formula & symmetry & case & method & remark & calculated E_gap [eV] & observed \\
\hline
FeCo2Ga & P4/mmm & - & DFT-PBEsol & - & 0.00 & FeCo2Ga (Fm-3m): band gap 0 eV (metallic, no gap) \\
monoclinic Mo3S3SeTe2 & Cm & - & r²SCAN+D3(BJ) & - & 0.79 & - \\
paramontroseite vanadium(IV) oxide & - & - & DFT-HSE06 & doubtful & 0.83 & VO2 (P21/c): optical gap 0.6 eV (threshold of d-d transitions, optical absorption) \\
CsRbAgBi & Ama2 & - & DFT-HSE06 & - & 1.23 & - \\
Sb4As2SeS2 & P1 & Cm order & MS-B86bl & - & 0.00 & - \\
rhombohedral YMn3Al3GaO12 & R-3 & 120° spin structure & DFT-HSE06 & - & 4.50 & - \\
tetragonal Rb2Sc2Bi2Te & I4/mmm & fixed Rb2Sc2Bi2Se cell & DFT-HSE06 & - & 0.00 & - \\
monoclinic Sr4MgZnSb4 & Cm & under biaxial strain of +1.5% in the (001) plane & r²SCANh & - & 1.29 & - \\
Ti8Cr & I4/mmm & - & DFT-HSE06 & - & 0.00 & - \\
triclinic Cu2HPS4 & P1 & - & DFT-HSE06 & - & 2.45 & - \\
C18H12IN3O3 & P-1 & - & DFT (LDA) & - & 2.05 & - \\
Mg4Sn3 & Immm & at 0.5 GPa & DFT-HSE06 & - & 0.00 & - \\
PbGe4SiN8 & I-4 & +0.8% uniaxial strain along [001] & DFT-HSE06 & - & 2.66 & - \\
triclinic C16H48Ge4Al2P2 & P-1 & - & GW (G0W0@PBE) & - & 6.02 & - \\
trigonal Sn3S2Se2Te2 & P3m1 & - & HSE12 & - & 0.00 & - \\
tetragonal Zr8Cr & I4/mmm & - & DFT-HSE06 & - & 0.00 & - \\